PET-OMat-S (machine-learned potential) gives Fe2CsAs2 in I4/mmm, no. 139 a bulk modulus B0 of 32 GPa.

HSE06+D3 predicts that Bi5SbS4Te5 in P3m1 (+1% biaxial strain in the (0001) plane) has a calculated bandgap of 0.57 eV.

hybrid DFT (HSE06) predicts that Mn2LaBaS5 in P4/mmm, no. 123 ((001)-plane biaxial strain: -1.5%) has a magnetic moment per atom of 1.00 μB per atom.

DFT (LDA) gives CdCo3Ca2 in R-3m, no. 166 a lowest zone-center optical phonon frequency (negative if imaginary) of 86.59 cm^-1.

PBEsol+D3 gives C24H22N2O4 in P-1 (at 1.5 GPa) a hole effective mass (harmonic mean over directions) of 1.670 m₀.

evGW0@PBEsol predicts that CuLiRbAs in P2_1/m, no. 11 ((001)-plane biaxial strain: +2%) has a calculated direct band gap of 1.405 eV.

PET-OMat-S (machine-learned potential) predicts that MgCrIn4Se8 in R3m has a formation energy per atom of -0.60 eV per atom.

hybrid DFT (HSE06) gives CoTi3Hf3Sb2 in P-62m, no. 189 a calculated bandgap of 0.00 eV.

DFT-PBEsol predicts that Cs3Cl2Br in P-6m2, no. 187 (+1.6% uniaxial strain parallel to [0001]) (remark: without LO-TO splitting) has a highest phonon wavenumber at q = 0 (without LO–TO splitting) of 144 cm^-1.

DFT (r2SCAN) gives filled skutterudite Os4CaSb12 in Im-3, no. 204 (remark: doubtful: it includes the strain energy of another functional's geometry) a formation energy per atom of -0.18 eV per atom.

DFT (r2SCAN) gives copper(I) gallium oxide (CuGaO2) in Pna2_1, no. 33 ((010)-plane biaxial strain: -2.4%) a volume per atom of 11.6 Å3/atom. Measurements on unstrained CuGaO2 (Pna21) find a volume of 11.90 Å³/atom (293 K, diffraction).

DFT (r2SCAN) predicts that GaCuSi2O6 in R3, no. 146 (pressurized to 10 GPa) has a calculated bandgap of 1.12 eV.

r²SCAN+rVV10 gives Fe2MnB4 in Immm, no. 71 (remark: doubtful) a formation energy per atom of -0.29 eV per atom.

hybrid DFT (HSE06) gives InTlZn3Se6 in R3, no. 146 a volume per atom of 26.3 Å3/atom.

hybrid DFT (HSE06) predicts that wurtzite InN in P63mc (+1.12% shear strain between [1-100] and [11-20]) has a calculated bandgap of 0.71 eV. When unstrained InN (P63mc) is measured, the band gap is 0.7 eV (approximate).

DFT-PBEsol gives Rh2CoFe5 in P4_2/mmc, no. 131 an energy difference ΔE with respect to the I4/mmm ordered configuration of -11.26 meV atom⁻¹, a Poisson's ratio (Hill) of 0.303, a polycrystalline P-wave velocity of 6.112 km s⁻¹, a transverse sound velocity vt of the polycrystalline aggregate of 3.249 km s⁻¹ and a θD from the mean sound velocity of 470.6 K.

vdW-DF2 predicts that Ti3WHfC5 in R3m, no. 160 (pressurized to 4 GPa) has a calculated bandgap of 0.00 eV.

HSEsol predicts that AgAlSe2 in P-4m2 (+3% biaxial strain in the (001) plane) has a calculated bandgap of 1.54 eV. As measured, unstrained AgAlSe2 (I-42d) has a band gap of 2.55 eV.

DFT-PBEsol predicts that CoSr2Ge in R3m, no. 160 (using the Sr2IrGe cell parameters) (remark: doubtful: differences from other cells or methods may come from unequal k-meshes, smearings or other settings) has a c44 of 4.25 GPa.

hybrid DFT (HSE06) gives MoGeO2 in P3m1 (on the lattice of MoSnO2) a calculated bandgap of 0.00 eV.

rVV10 predicts that CAl4Cl6O in R3m (at 1 GPa) has a volume per atom of 24.5 Å3/atom.

r²SCAN+D3(BJ) gives C8H9NOS in P-1, no. 2 (pressurized to 1.5 GPa) (remark: doubtful) an electron effective mass m* of 2.76 m₀.

GAM gives ZrNaPO5 in C2/c, no. 15 a calculated bandgap of 4.14 eV.

rMS-RPBEl gives RuBa3Sb2O6 in P-3m1, no. 164 a mean density of states in a window of roughly ±0.4 eV centred on EF of 0.311 states/eV per atom.

DFT (r2SCAN) predicts that orthorhombic dichromium boride (+4.5% uniaxial strain parallel to [100]) has a volume per atom of 9.5 Å3/atom. As measured, unstrained Cr2B (I4/mcm) has a volume of 9.67 Å³/atom (diffraction).

DFT (r2SCAN) gives Pd5MnCd4 in P4/mmm, no. 123 (FM spin arrangement) a magnetic moment per atom of 0.44 μB per atom.

rMS-RPBEl gives VRu2O6 in P4_2/mnm, no. 136 (remark: doubtful: it includes the strain energy of another functional's geometry) a formation energy per atom of -1.26 eV per atom.

HSE06+D3(BJ) gives C7H5IO2 in P21 a volume per atom of 11.7 Å3/atom. In experiments on it, the volume is 11.98 Å³/atom (153 K, diffraction).

DFT (LDA) gives PtGe2SeTe2 in Imm2, no. 44 (remark: doubtful: it includes the strain energy of another functional's geometry) a formation energy per atom of 0.04 eV per atom.

SevenNet-0 (machine-learned potential) gives AlAu3Sr2Ge4 in P-4m2, no. 115 a formation energy per atom of -0.51 eV per atom.

DFT-PBEsol gives GaPu in I4/mmm, no. 139 a volume per atom of 20.5 Å3/atom.

DFT (LDA) predicts that Cd2TlFe3 in P4/mmm, no. 123 has an orbital magnetic moment of the most magnetic element of 0.088 Bohr magnetons, a Poisson's ratio (Hill) of 0.353, a polycrystalline P-wave velocity of 4.003 km s⁻¹, a transverse sound velocity vt of the polycrystalline aggregate of 1.910 km s⁻¹ and a θD from the mean sound velocity of 258.3 K.